DFT results

Task: estimate the DFT (LDA) result for InGa4Sb3As2 in R3m.
Answer: volume 26.7 Å³/atom

Task: estimate the DFT-HSE06 result for Be2SSe in I-42d, #122 (under an applied pressure of 15 GPa).
Answer: calculated smallest direct gap 3.393 eV

Task: estimate the DFT-HSE06 result for scheelite-type BaMoO4 (under biaxial strain of -1.5% in the (001) plane).
Answer: calculated smallest direct gap 5.630 eV
In the lab, unstrained BaMoO4 (I41/a) shows a band gap of 4.43 eV (Urbach fit of absorption edge).

Task: estimate the HISS result for CuInTe2 in I-42d, #122 (-3% strain along the [100] axis, no transverse cell relaxation).
Answer: calculated smallest direct gap 1.493 eV, energy relative to the unstrained cell 5.999 meV/atom and uniaxial stress, positive in tension -2.155 GPa
In experiments on unstrained CuInTe2 (I-42d), the band gap is 0.96 eV.